At the HSE06@PBE level, ordered CdS0.75Se0.25 [P3m1] shows a calculated lowest direct band-gap energy E_dir of 1.640 eV.

According to PBEsol, Cd4SSeTe2 [P3m1] (-1% uniaxial strain along [0001]) (remark: doubtful: the gap is so narrow that the bands may be crossed or inverted) has a calculated lowest direct band-gap energy E_dir of 0.124 eV.

According to mBJ, Na2CoGeO4 [Pmn21] (antiferromagnetic order between adjacent (001) planes) has a calculated lowest direct band-gap energy E_dir of 3.876 eV.

Experimentally, Si3N4 (Fd-3m) has a band gap of 4.8 eV (c (cubic)). At the PBE level, gamma-Si3N4 [Fd-3m] shows a calculated lowest direct band-gap energy E_dir of 3.374 eV.

Experimentally, unstrained InP (sphalerite, F-43m) has a band gap of 1.35 eV (at Γ). According to HSE06@PBE, zinc blende InP (-1% biaxial strain parallel to (001)) has a calculated lowest direct band-gap energy E_dir of 1.129 eV.

At the HSE06@PBE level, HfSi2O6 [C222] (+1.8% [100]/[010] shear strain) shows a calculated lowest direct band-gap energy E_dir of 7.017 eV.

Experiment gives GeO2 (rutile, P42/mnm) a band gap of 4.68 eV (10 K, optical absorption). According to PBEsol, ideal β-cristobalite GeO2 has a calculated lowest direct band-gap energy E_dir of 2.630 eV.

According to optB88-vdW, ordered Si0.5Ge0.5 [P3m1] has a calculated lowest direct band-gap energy E_dir of 0.461 eV.

According to RPBE, cubic spinel CdIn2O4 has a calculated lowest direct band-gap energy E_dir of 1.078 eV.

According to MS2, ordered InGa0.5Al0.5Se3 [R3] (remark: doubtful: the gap is so narrow that the bands may be crossed or inverted) has a calculated lowest direct band-gap energy E_dir of 0.242 eV.

According to GLLB-SC, TaNbO5 [Pmm2] has a calculated lowest direct band-gap energy E_dir of 4.751 eV.

At the HSE06@PBE level, ordered Si1.5Ge1.5N4 [Pm] (+1% biaxial strain parallel to (001), zero out-of-plane strain) shows a calculated lowest direct band-gap energy E_dir of 4.457 eV.